Calculated properties

rock-salt cadmium sulfide was studied in SCAN, where its theoretical lowest direct bandgap equals 2.797 eV. In the lab, CdS (P63mc) shows a band gap of 2.58 eV (at 1.3 K).